DFT results

formula; space group; functional; remark; result; expt.
Cd2GeS4; I-42m; r2SCAN; -; "aa component of the lattice thermal conductivity tensor at 300 K (BTE with r2SCAN force constants) 3.61 W/m-K; b-axis κl at T = 300 K obtained by solving the BTE with the r²SCAN functional 3.61 W/m-K; lattice contribution to the c-axis thermal conductivity at 300 K from Boltzmann transport theory at the r2SCAN level 5.46 W/m-K; thermal-conductivity-weighted median phonon mean free path at 300 K from r2SCAN BTE calculations 85.4 nm; isotropic average of the lattice thermal conductivity tensor at 300 K without isotopic disorder (phonon Boltzmann equation, r2SCAN meta-GGA) 4.30 W/m-K; four-phonon scattering fraction for heat-carrying modes at 300 K from the Boltzmann transport equation with r2SCAN 20.7 %"; -
Ba2ZnTeO6; Fm-3m; r2SCAN; -; "aa component of the lattice thermal conductivity tensor at 300 K (BTE with r2SCAN force constants) 4.44 W/m-K; b-axis κl at T = 300 K obtained by solving the BTE with the r²SCAN functional 4.44 W/m-K; lattice contribution to the c-axis thermal conductivity at 300 K from Boltzmann transport theory at the r2SCAN level 4.44 W/m-K; thermal-conductivity-weighted median phonon mean free path at 300 K from r2SCAN BTE calculations 15.7 nm; isotropic average of the lattice thermal conductivity tensor at 300 K without isotopic disorder (phonon Boltzmann equation, r2SCAN meta-GGA) 4.49 W/m-K; four-phonon scattering fraction for heat-carrying modes at 300 K from the Boltzmann transport equation with r2SCAN 13.4 %"; -
wurtzite GaAs; No. 186; r2SCAN; -; "aa component of the lattice thermal conductivity tensor at 300 K (BTE with r2SCAN force constants) 38.52 W/m-K; b-axis κl at T = 300 K obtained by solving the BTE with the r²SCAN functional 38.52 W/m-K; lattice contribution to the c-axis thermal conductivity at 300 K from Boltzmann transport theory at the r2SCAN level 36.54 W/m-K; thermal-conductivity-weighted median phonon mean free path at 300 K from r2SCAN BTE calculations 144.0 nm; isotropic average of the lattice thermal conductivity tensor at 300 K without isotopic disorder (phonon Boltzmann equation, r2SCAN meta-GGA) 38.71 W/m-K; four-phonon scattering fraction for heat-carrying modes at 300 K from the Boltzmann transport equation with r2SCAN 10.0 %"; GaAs (F-43m): thermal conductivity = 48 W/(m K), thermal conductivity = 45 W/(m K) (300 K)
antiperovskite Li3OBr; No. 221; r2SCAN; -; "aa component of the lattice thermal conductivity tensor at 300 K (BTE with r2SCAN force constants) 5.14 W/m-K; b-axis κl at T = 300 K obtained by solving the BTE with the r²SCAN functional 5.14 W/m-K; lattice contribution to the c-axis thermal conductivity at 300 K from Boltzmann transport theory at the r2SCAN level 5.14 W/m-K; thermal-conductivity-weighted median phonon mean free path at 300 K from r2SCAN BTE calculations 19.4 nm; isotropic average of the lattice thermal conductivity tensor at 300 K without isotopic disorder (phonon Boltzmann equation, r2SCAN meta-GGA) 5.24 W/m-K; four-phonon scattering fraction for heat-carrying modes at 300 K from the Boltzmann transport equation with r2SCAN 15.0 %"; -
Sr4GeN4; No. 14; r2SCAN; -; "aa component of the lattice thermal conductivity tensor at 300 K (BTE with r2SCAN force constants) 2.32 W/m-K; b-axis κl at T = 300 K obtained by solving the BTE with the r²SCAN functional 1.66 W/m-K; lattice contribution to the c-axis thermal conductivity at 300 K from Boltzmann transport theory at the r2SCAN level 1.63 W/m-K; thermal-conductivity-weighted median phonon mean free path at 300 K from r2SCAN BTE calculations 29.2 nm; isotropic average of the lattice thermal conductivity tensor at 300 K without isotopic disorder (phonon Boltzmann equation, r2SCAN meta-GGA) 1.88 W/m-K; four-phonon scattering fraction for heat-carrying modes at 300 K from the Boltzmann transport equation with r2SCAN 7.0 %"; -
PbSb2Te4; R-3m; r2SCAN+rVV10; -; "aa component of the lattice thermal conductivity tensor at 300 K (BTE with r2SCAN force constants) 1.32 W/m-K; b-axis κl at T = 300 K obtained by solving the BTE with the r²SCAN functional 1.32 W/m-K; lattice contribution to the c-axis thermal conductivity at 300 K from Boltzmann transport theory at the r2SCAN level 0.56 W/m-K; thermal-conductivity-weighted median phonon mean free path at 300 K from r2SCAN BTE calculations 8.8 nm; isotropic average of the lattice thermal conductivity tensor at 300 K without isotopic disorder (phonon Boltzmann equation, r2SCAN meta-GGA) 1.07 W/m-K; four-phonon scattering fraction for heat-carrying modes at 300 K from the Boltzmann transport equation with r2SCAN 10.7 %"; -
AgHg2InTe4; No. 121; r2SCAN+rVV10; without scattering by electrons; "aa component of the lattice thermal conductivity tensor at 300 K (BTE with r2SCAN force constants) 0.68 W/m-K; b-axis κl at T = 300 K obtained by solving the BTE with the r²SCAN functional 0.68 W/m-K; lattice contribution to the c-axis thermal conductivity at 300 K from Boltzmann transport theory at the r2SCAN level 0.56 W/m-K; isotropic average of the lattice thermal conductivity tensor at 300 K without isotopic disorder (phonon Boltzmann equation, r2SCAN meta-GGA) 0.64 W/m-K; max. principal κL (300 K, BTE, r2SCAN) 0.68 W/m-K"; -
HfSnTe4; No. 36; r2SCAN+rVV10; -; "aa component of the lattice thermal conductivity tensor at 300 K (BTE with r2SCAN force constants) 4.58 W/m-K; b-axis κl at T = 300 K obtained by solving the BTE with the r²SCAN functional 0.73 W/m-K; lattice contribution to the c-axis thermal conductivity at 300 K from Boltzmann transport theory at the r2SCAN level 1.59 W/m-K; thermal-conductivity-weighted median phonon mean free path at 300 K from r2SCAN BTE calculations 37.1 nm; isotropic average of the lattice thermal conductivity tensor at 300 K without isotopic disorder (phonon Boltzmann equation, r2SCAN meta-GGA) 2.32 W/m-K; four-phonon scattering fraction for heat-carrying modes at 300 K from the Boltzmann transport equation with r2SCAN 4.8 %"; -
CuInSiSe4; No. 82; r2SCAN; -; "aa component of the lattice thermal conductivity tensor at 300 K (BTE with r2SCAN force constants) 4.39 W/m-K; b-axis κl at T = 300 K obtained by solving the BTE with the r²SCAN functional 4.39 W/m-K; lattice contribution to the c-axis thermal conductivity at 300 K from Boltzmann transport theory at the r2SCAN level 6.28 W/m-K; thermal-conductivity-weighted median phonon mean free path at 300 K from r2SCAN BTE calculations 104.6 nm; isotropic average of the lattice thermal conductivity tensor at 300 K without isotopic disorder (phonon Boltzmann equation, r2SCAN meta-GGA) 5.07 W/m-K; four-phonon scattering fraction for heat-carrying modes at 300 K from the Boltzmann transport equation with r2SCAN 13.9 %"; -
CuInW2O8; No. 15; r2SCAN; -; "aa component of the lattice thermal conductivity tensor at 300 K (BTE with r2SCAN force constants) 2.84 W/m-K; b-axis κl at T = 300 K obtained by solving the BTE with the r²SCAN functional 2.32 W/m-K; lattice contribution to the c-axis thermal conductivity at 300 K from Boltzmann transport theory at the r2SCAN level 4.94 W/m-K; thermal-conductivity-weighted median phonon mean free path at 300 K from r2SCAN BTE calculations 20.4 nm; isotropic average of the lattice thermal conductivity tensor at 300 K without isotopic disorder (phonon Boltzmann equation, r2SCAN meta-GGA) 3.37 W/m-K; four-phonon scattering fraction for heat-carrying modes at 300 K from the Boltzmann transport equation with r2SCAN 11.9 %"; -
CdFeO4; P2/c; r2SCAN; without scattering by spins; "aa component of the lattice thermal conductivity tensor at 300 K (BTE with r2SCAN force constants) 2.58 W/m-K; b-axis κl at T = 300 K obtained by solving the BTE with the r²SCAN functional 1.92 W/m-K; lattice contribution to the c-axis thermal conductivity at 300 K from Boltzmann transport theory at the r2SCAN level 4.84 W/m-K; isotropic average of the lattice thermal conductivity tensor at 300 K without isotopic disorder (phonon Boltzmann equation, r2SCAN meta-GGA) 3.12 W/m-K; max. principal κL (300 K, BTE, r2SCAN) 4.84 W/m-K"; -
ordered In1.5Ga0.5O3; No. 148; r2SCAN; -; "aa component of the lattice thermal conductivity tensor at 300 K (BTE with r2SCAN force constants) 12.45 W/m-K; b-axis κl at T = 300 K obtained by solving the BTE with the r²SCAN functional 12.45 W/m-K; lattice contribution to the c-axis thermal conductivity at 300 K from Boltzmann transport theory at the r2SCAN level 10.46 W/m-K; thermal-conductivity-weighted median phonon mean free path at 300 K from r2SCAN BTE calculations 111.1 nm; isotropic average of the lattice thermal conductivity tensor at 300 K without isotopic disorder (phonon Boltzmann equation, r2SCAN meta-GGA) 11.80 W/m-K; four-phonon scattering fraction for heat-carrying modes at 300 K from the Boltzmann transport equation with r2SCAN 3.3 %"; -
Ga2GeSe; I-42d; r2SCAN; -; "aa component of the lattice thermal conductivity tensor at 300 K (BTE with r2SCAN force constants) 9.92 W/m-K; b-axis κl at T = 300 K obtained by solving the BTE with the r²SCAN functional 9.92 W/m-K; lattice contribution to the c-axis thermal conductivity at 300 K from Boltzmann transport theory at the r2SCAN level 9.63 W/m-K; thermal-conductivity-weighted median phonon mean free path at 300 K from r2SCAN BTE calculations 87.1 nm; isotropic average of the lattice thermal conductivity tensor at 300 K without isotopic disorder (phonon Boltzmann equation, r2SCAN meta-GGA) 10.06 W/m-K; four-phonon scattering fraction for heat-carrying modes at 300 K from the Boltzmann transport equation with r2SCAN 9.8 %"; -
Ga2TeS2; No. 109; r2SCAN; -; "aa component of the lattice thermal conductivity tensor at 300 K (BTE with r2SCAN force constants) 4.28 W/m-K; b-axis κl at T = 300 K obtained by solving the BTE with the r²SCAN functional 4.28 W/m-K; lattice contribution to the c-axis thermal conductivity at 300 K from Boltzmann transport theory at the r2SCAN level 4.36 W/m-K; thermal-conductivity-weighted median phonon mean free path at 300 K from r2SCAN BTE calculations 204.4 nm; isotropic average of the lattice thermal conductivity tensor at 300 K without isotopic disorder (phonon Boltzmann equation, r2SCAN meta-GGA) 4.37 W/m-K; four-phonon scattering fraction for heat-carrying modes at 300 K from the Boltzmann transport equation with r2SCAN 12.0 %"; -
B3 AlP; -; r2SCAN; -; "aa component of the lattice thermal conductivity tensor at 300 K (BTE with r2SCAN force constants) 106.60 W/m-K; b-axis κl at T = 300 K obtained by solving the BTE with the r²SCAN functional 106.60 W/m-K; lattice contribution to the c-axis thermal conductivity at 300 K from Boltzmann transport theory at the r2SCAN level 106.60 W/m-K; thermal-conductivity-weighted median phonon mean free path at 300 K from r2SCAN BTE calculations 191.5 nm; isotropic average of the lattice thermal conductivity tensor at 300 K without isotopic disorder (phonon Boltzmann equation, r2SCAN meta-GGA) 106.60 W/m-K; four-phonon scattering fraction for heat-carrying modes at 300 K from the Boltzmann transport equation with r2SCAN 8.5 %"; thermal conductivity = 90 W/(m K) (zincblende, 298 K), thermal conductivity = 92 W/(m K) (sphalerite, 300 K)
CaAl2Sb2O7; R32; r2SCAN; -; "aa component of the lattice thermal conductivity tensor at 300 K (BTE with r2SCAN force constants) 5.52 W/m-K; b-axis κl at T = 300 K obtained by solving the BTE with the r²SCAN functional 5.52 W/m-K; lattice contribution to the c-axis thermal conductivity at 300 K from Boltzmann transport theory at the r2SCAN level 4.06 W/m-K; thermal-conductivity-weighted median phonon mean free path at 300 K from r2SCAN BTE calculations 33.4 nm; isotropic average of the lattice thermal conductivity tensor at 300 K without isotopic disorder (phonon Boltzmann equation, r2SCAN meta-GGA) 5.05 W/m-K; four-phonon scattering fraction for heat-carrying modes at 300 K from the Boltzmann transport equation with r2SCAN 7.8 %"; -
Na4MgSi2Se6; No. 5; r2SCAN; -; "aa component of the lattice thermal conductivity tensor at 300 K (BTE with r2SCAN force constants) 1.35 W/m-K; b-axis κl at T = 300 K obtained by solving the BTE with the r²SCAN functional 1.08 W/m-K; lattice contribution to the c-axis thermal conductivity at 300 K from Boltzmann transport theory at the r2SCAN level 0.93 W/m-K; thermal-conductivity-weighted median phonon mean free path at 300 K from r2SCAN BTE calculations 13.9 nm; isotropic average of the lattice thermal conductivity tensor at 300 K without isotopic disorder (phonon Boltzmann equation, r2SCAN meta-GGA) 1.12 W/m-K; four-phonon scattering fraction for heat-carrying modes at 300 K from the Boltzmann transport equation with r2SCAN 11.0 %"; -
La4Te7; No. 111; r2SCAN+rVV10; "without scattering by electrons; metallic, and in good metals electrons carry most of the heat; the lattice part leaves out scattering by electrons, so may be too high"; "aa component of the lattice thermal conductivity tensor at 300 K (BTE with r2SCAN force constants) 3.10 W/m-K; b-axis κl at T = 300 K obtained by solving the BTE with the r²SCAN functional 3.10 W/m-K; lattice contribution to the c-axis thermal conductivity at 300 K from Boltzmann transport theory at the r2SCAN level 2.33 W/m-K; isotropic average of the lattice thermal conductivity tensor at 300 K without isotopic disorder (phonon Boltzmann equation, r2SCAN meta-GGA) 2.90 W/m-K; max. principal κL (300 K, BTE, r2SCAN) 3.10 W/m-K"; -
alpha-AgGaO2; -; r2SCAN; -; "aa component of the lattice thermal conductivity tensor at 300 K (BTE with r2SCAN force constants) 20.51 W/m-K; b-axis κl at T = 300 K obtained by solving the BTE with the r²SCAN functional 20.51 W/m-K; lattice contribution to the c-axis thermal conductivity at 300 K from Boltzmann transport theory at the r2SCAN level 29.02 W/m-K; thermal-conductivity-weighted median phonon mean free path at 300 K from r2SCAN BTE calculations 43.2 nm; isotropic average of the lattice thermal conductivity tensor at 300 K without isotopic disorder (phonon Boltzmann equation, r2SCAN meta-GGA) 23.66 W/m-K; four-phonon scattering fraction for heat-carrying modes at 300 K from the Boltzmann transport equation with r2SCAN 13.8 %"; -
ZnRuO4; P2/c; r2SCAN; without scattering by spins; "aa component of the lattice thermal conductivity tensor at 300 K (BTE with r2SCAN force constants) 4.30 W/m-K; b-axis κl at T = 300 K obtained by solving the BTE with the r²SCAN functional 3.52 W/m-K; lattice contribution to the c-axis thermal conductivity at 300 K from Boltzmann transport theory at the r2SCAN level 7.51 W/m-K; isotropic average of the lattice thermal conductivity tensor at 300 K without isotopic disorder (phonon Boltzmann equation, r2SCAN meta-GGA) 5.17 W/m-K; max. principal κL (300 K, BTE, r2SCAN) 7.53 W/m-K"; -
chalcopyrite MgSnAs2; -; r2SCAN+rVV10; -; "aa component of the lattice thermal conductivity tensor at 300 K (BTE with r2SCAN force constants) 12.87 W/m-K; b-axis κl at T = 300 K obtained by solving the BTE with the r²SCAN functional 12.87 W/m-K; lattice contribution to the c-axis thermal conductivity at 300 K from Boltzmann transport theory at the r2SCAN level 13.42 W/m-K; thermal-conductivity-weighted median phonon mean free path at 300 K from r2SCAN BTE calculations 279.8 nm; isotropic average of the lattice thermal conductivity tensor at 300 K without isotopic disorder (phonon Boltzmann equation, r2SCAN meta-GGA) 13.31 W/m-K; four-phonon scattering fraction for heat-carrying modes at 300 K from the Boltzmann transport equation with r2SCAN 10.8 %"; -
MnMoN2; No. 57; r2SCAN; without scattering by spins; "aa component of the lattice thermal conductivity tensor at 300 K (BTE with r2SCAN force constants) 25.25 W/m-K; b-axis κl at T = 300 K obtained by solving the BTE with the r²SCAN functional 24.72 W/m-K; lattice contribution to the c-axis thermal conductivity at 300 K from Boltzmann transport theory at the r2SCAN level 10.53 W/m-K; isotropic average of the lattice thermal conductivity tensor at 300 K without isotopic disorder (phonon Boltzmann equation, r2SCAN meta-GGA) 21.68 W/m-K; max. principal κL (300 K, BTE, r2SCAN) 25.25 W/m-K"; -
CdAs2; No. 98; r2SCAN+rVV10; -; "aa component of the lattice thermal conductivity tensor at 300 K (BTE with r2SCAN force constants) 2.72 W/m-K; b-axis κl at T = 300 K obtained by solving the BTE with the r²SCAN functional 2.72 W/m-K; lattice contribution to the c-axis thermal conductivity at 300 K from Boltzmann transport theory at the r2SCAN level 5.51 W/m-K; thermal-conductivity-weighted median phonon mean free path at 300 K from r2SCAN BTE calculations 62.6 nm; isotropic average of the lattice thermal conductivity tensor at 300 K without isotopic disorder (phonon Boltzmann equation, r2SCAN meta-GGA) 3.67 W/m-K; four-phonon scattering fraction for heat-carrying modes at 300 K from the Boltzmann transport equation with r2SCAN 11.0 %"; -
Na2AuP; Cmcm; r2SCAN; -; "aa component of the lattice thermal conductivity tensor at 300 K (BTE with r2SCAN force constants) 1.36 W/m-K; b-axis κl at T = 300 K obtained by solving the BTE with the r²SCAN functional 1.18 W/m-K; lattice contribution to the c-axis thermal conductivity at 300 K from Boltzmann transport theory at the r2SCAN level 1.41 W/m-K; thermal-conductivity-weighted median phonon mean free path at 300 K from r2SCAN BTE calculations 4.9 nm; isotropic average of the lattice thermal conductivity tensor at 300 K without isotopic disorder (phonon Boltzmann equation, r2SCAN meta-GGA) 1.32 W/m-K; four-phonon scattering fraction for heat-carrying modes at 300 K from the Boltzmann transport equation with r2SCAN 21.0 %"; -
chalcopyrite CuAlS2; -; r2SCAN; -; "aa component of the lattice thermal conductivity tensor at 300 K (BTE with r2SCAN force constants) 7.07 W/m-K; b-axis κl at T = 300 K obtained by solving the BTE with the r²SCAN functional 7.07 W/m-K; lattice contribution to the c-axis thermal conductivity at 300 K from Boltzmann transport theory at the r2SCAN level 6.87 W/m-K; thermal-conductivity-weighted median phonon mean free path at 300 K from r2SCAN BTE calculations 318.6 nm; isotropic average of the lattice thermal conductivity tensor at 300 K without isotopic disorder (phonon Boltzmann equation, r2SCAN meta-GGA) 7.03 W/m-K; four-phonon scattering fraction for heat-carrying modes at 300 K from the Boltzmann transport equation with r2SCAN 14.7 %"; -
Y4Hf3O12; No. 2; r2SCAN; -; "aa component of the lattice thermal conductivity tensor at 300 K (BTE with r2SCAN force constants) 6.15 W/m-K; b-axis κl at T = 300 K obtained by solving the BTE with the r²SCAN functional 7.48 W/m-K; lattice contribution to the c-axis thermal conductivity at 300 K from Boltzmann transport theory at the r2SCAN level 5.41 W/m-K; thermal-conductivity-weighted median phonon mean free path at 300 K from r2SCAN BTE calculations 68.8 nm; isotropic average of the lattice thermal conductivity tensor at 300 K without isotopic disorder (phonon Boltzmann equation, r2SCAN meta-GGA) 6.43 W/m-K; four-phonon scattering fraction for heat-carrying modes at 300 K from the Boltzmann transport equation with r2SCAN 3.2 %"; -
In3AsSe3; No. 8; r2SCAN+rVV10; -; "aa component of the lattice thermal conductivity tensor at 300 K (BTE with r2SCAN force constants) 1.96 W/m-K; b-axis κl at T = 300 K obtained by solving the BTE with the r²SCAN functional 3.65 W/m-K; lattice contribution to the c-axis thermal conductivity at 300 K from Boltzmann transport theory at the r2SCAN level 1.88 W/m-K; thermal-conductivity-weighted median phonon mean free path at 300 K from r2SCAN BTE calculations 23.5 nm; isotropic average of the lattice thermal conductivity tensor at 300 K without isotopic disorder (phonon Boltzmann equation, r2SCAN meta-GGA) 2.48 W/m-K; four-phonon scattering fraction for heat-carrying modes at 300 K from the Boltzmann transport equation with r2SCAN 32.4 %"; -
double perovskite La2MgGeO6; -; r2SCAN+rVV10; -; "aa component of the lattice thermal conductivity tensor at 300 K (BTE with r2SCAN force constants) 3.04 W/m-K; b-axis κl at T = 300 K obtained by solving the BTE with the r²SCAN functional 3.04 W/m-K; lattice contribution to the c-axis thermal conductivity at 300 K from Boltzmann transport theory at the r2SCAN level 4.10 W/m-K; thermal-conductivity-weighted median phonon mean free path at 300 K from r2SCAN BTE calculations 7.8 nm; isotropic average of the lattice thermal conductivity tensor at 300 K without isotopic disorder (phonon Boltzmann equation, r2SCAN meta-GGA) 3.42 W/m-K; four-phonon scattering fraction for heat-carrying modes at 300 K from the Boltzmann transport equation with r2SCAN 14.9 %"; -
Zn2Sn2SbP3; No. 5; r2SCAN+rVV10; -; "aa component of the lattice thermal conductivity tensor at 300 K (BTE with r2SCAN force constants) 17.86 W/m-K; b-axis κl at T = 300 K obtained by solving the BTE with the r²SCAN functional 17.55 W/m-K; lattice contribution to the c-axis thermal conductivity at 300 K from Boltzmann transport theory at the r2SCAN level 19.96 W/m-K; thermal-conductivity-weighted median phonon mean free path at 300 K from r2SCAN BTE calculations 228.5 nm; isotropic average of the lattice thermal conductivity tensor at 300 K without isotopic disorder (phonon Boltzmann equation, r2SCAN meta-GGA) 19.73 W/m-K; four-phonon scattering fraction for heat-carrying modes at 300 K from the Boltzmann transport equation with r2SCAN 14.1 %"; -
Ag2GeO3; P212121; r2SCAN; -; "aa component of the lattice thermal conductivity tensor at 300 K (BTE with r2SCAN force constants) 1.58 W/m-K; b-axis κl at T = 300 K obtained by solving the BTE with the r²SCAN functional 1.15 W/m-K; lattice contribution to the c-axis thermal conductivity at 300 K from Boltzmann transport theory at the r2SCAN level 1.37 W/m-K; thermal-conductivity-weighted median phonon mean free path at 300 K from r2SCAN BTE calculations 11.1 nm; isotropic average of the lattice thermal conductivity tensor at 300 K without isotopic disorder (phonon Boltzmann equation, r2SCAN meta-GGA) 1.37 W/m-K; four-phonon scattering fraction for heat-carrying modes at 300 K from the Boltzmann transport equation with r2SCAN 11.6 %"; -
PrInTe2; No. 166; r2SCAN+rVV10; without scattering by electrons; "aa component of the lattice thermal conductivity tensor at 300 K (BTE with r2SCAN force constants) 1.39 W/m-K; b-axis κl at T = 300 K obtained by solving the BTE with the r²SCAN functional 1.39 W/m-K; lattice contribution to the c-axis thermal conductivity at 300 K from Boltzmann transport theory at the r2SCAN level 1.12 W/m-K; isotropic average of the lattice thermal conductivity tensor at 300 K without isotopic disorder (phonon Boltzmann equation, r2SCAN meta-GGA) 1.30 W/m-K; max. principal κL (300 K, BTE, r2SCAN) 1.39 W/m-K"; -
wurtzstannite Cu2ZnGeS4; -; r2SCAN; -; "aa component of the lattice thermal conductivity tensor at 300 K (BTE with r2SCAN force constants) 8.85 W/m-K; b-axis κl at T = 300 K obtained by solving the BTE with the r²SCAN functional 7.66 W/m-K; lattice contribution to the c-axis thermal conductivity at 300 K from Boltzmann transport theory at the r2SCAN level 9.23 W/m-K; thermal-conductivity-weighted median phonon mean free path at 300 K from r2SCAN BTE calculations 175.6 nm; isotropic average of the lattice thermal conductivity tensor at 300 K without isotopic disorder (phonon Boltzmann equation, r2SCAN meta-GGA) 8.67 W/m-K; four-phonon scattering fraction for heat-carrying modes at 300 K from the Boltzmann transport equation with r2SCAN 13.0 %"; -